When O6 Pb2 Sn1 Zr1 (space group P4mm) is calculated with PBEsol, the cell length a is 4.118 angstrom, the crystal density is 8.505 g/cc, the average nearest-neighbour interatomic distance is 2.139 angstrom and the average nearest-neighbor distance for tin atoms is 1.987 angstrom.
When ordered Sn0.5Ge0.5O2 (space group I-4m2) is calculated with PBEsol, the cell length a is 3.876 angstrom, the cell parameter along the c axis is 9.725 angstrom, the crystal density is 5.805 g/cc, the average nearest-neighbour interatomic distance is 1.925 angstrom and the average distance between Sn and its 6 nearest neighbours is 2.042 angstrom.
We ran PBE on Nb1 O5 Ta1 (space group Pmm2) and found that its cell length a is 3.847 angstrom, its lattice parameter b is 7.378 angstrom and its cell parameter along the c axis is 6.244 angstrom.
We ran r2SCAN on wurtzite CdS (space group P63mc) and found that its cell length a is 4.171 angstrom and its cell parameter along the c axis is 6.778 angstrom. Experiment gives it a = 4.136, c = 6.714 Å.
We ran LDA on a Ge substitutional on Al (GeAl) in Al1 O3 Sc1 (space group R3c) (1 in 8) and found that its cell length a is 5.063 angstrom, its cell parameter along the c axis is 13.14 angstrom, its average bond length at the dopant site (6 nearest neighbors) is 2.024 angstrom and its change in cell volume per atom is 2.380 %.
We ran PBE on Si substituting for P in In4AsP3 (space group P-43m) (1 in 12) and found that its cell length a is 6.023 angstrom, its average bond length at the dopant site (4 nearest neighbors) is 2.587 angstrom and its change in cell volume per atom is 0.437 %.
We ran PBEsol on S substituting for N (site 2 of 2) in B3C6PN2 (space group P1) (1 in 8) and found that its cell length a is 3.769 angstrom, its lattice parameter b is 4.640 angstrom, its cell parameter along the c axis is 5.392 angstrom, its average bond length at the dopant site (4 nearest neighbors) is 1.818 angstrom and its change in cell volume per atom is 3.058 %.
When a S substitutional on N (SN) (next to 3 Sn and 1 Zn) in N2 Sn1 Zn1 (space group R3m) (1 in 14) is calculated with r2SCAN, the cell length a is 3.447 angstrom, the cell parameter along the c axis is 16.69 angstrom, the average bond length at the dopant site (4 nearest neighbors) is 2.445 angstrom and the change in cell volume per atom is 4.974 %.
We ran r2SCAN on ordered CdS0.2Te0.8 (space group Cm) and found that its cell length a is 7.864 angstrom, its lattice parameter b is 4.549 angstrom, its cell parameter along the c axis is 18.73 angstrom, its crystal density is 5.529 g/cc, its average nearest-neighbour interatomic distance is 2.748 angstrom and its average distance between S and its 4 nearest neighbours is 2.658 angstrom.
We ran PBE on Mg2 S5 Se1 Zn4 (space group P3m1) and found that its cell length a is 3.933 angstrom and its cell parameter along the c axis is 19.41 angstrom.
When ordered In0.6Al0.4As (space group R3m) is calculated with r2SCAN, the cell length a is 4.194 angstrom, the cell parameter along the c axis is 51.52 angstrom, the crystal density is 4.906 g/cc, the average nearest-neighbour interatomic distance is 2.538 angstrom and the shortest interatomic distance is 2.447 angstrom.
We ran PBEsol on C1 Fe2 Li2 S1 (space group P4mm) and found that its cell length a is 3.506 angstrom and its cell parameter along the c axis is 5.385 angstrom.